TiSnSe4 in P2/m, #10 by DFT-LDA => ΔEf -0.7 eV atom⁻¹
Ru2Rh4CoPtAl8 in I4mm, #107 by r²SCAN (remark: doubtful: it includes the strain energy of another functional's geometry) => ΔEf -1.0 eV atom⁻¹
PbSbO2Cl in Cmcm, Cu substituting for Pb, 1 in 6 by HSE (remark: doubtful) => calculated largest gap near EF 2.824 eV
Au, (110) film, about 13 Å thick, with Pt for the outermost Au by DFT-LDA => near-Fermi-level density of states (DOS, window half-width ≈ 0.2 eV) 0.613 states/eV per atom
PbCdSTe in R3m, #160, substitutional arsenic impurity at the tellurium site, 14.3% As by TPSS => calculated largest gap near EF 0.329 eV, calculated E_gap (HOMO-LUMO) 0.000 eV
hcp cadmium, (0001) surface plane, 22.6 Å film by PBEsol+SOC => work function 3.9 eV [observed: Cd (hcp, P63/mmc): work function 4.01 eV (photoelectric)]
boron nitride in F-43m, #216 by GGA-PBEsol => calculated largest gap near EF 4.283 eV, calculated E_gap (HOMO-LUMO) 4.283 eV [observed: band gap 6.4 eV (zincblende, 300 K, indirect)]
SnGe4Si in P3m1, #156 by GGA-PBEsol => ΔEf 0.1 eV atom⁻¹
marcasite-type osmium diphosphide, (010) surface plane, 8.8 Å film by DFT-LDA (remark: doubtful: the gap is so narrow that the bands may be crossed or inverted) => calculated band gap 0.0 eV [observed: OsP2 (Pnnm): optical gap 1.2 eV (at 300 K, by optical reflectance, on a polycrystal)]
HfZr2N3 in Immm, (001) surface, 19.3 Å film by GGA-PBE => near-Fermi-level density of states (DOS, window half-width ≈ 0.2 eV) 0.377 states/eV per atom
In3P2Sb in P3m1, #156, (11-20) surface plane, 8.7 Å film by DFT-LDA (remark: doubtful: it includes the strain energy of another functional's geometry) => surface formation energy 0.6 J/m2
Pb5SSe4 in Immm, (100) surface, 6.5 Å film by SevenNet-l3i5 (machine-learned potential) => surface formation energy 0.5 J/m2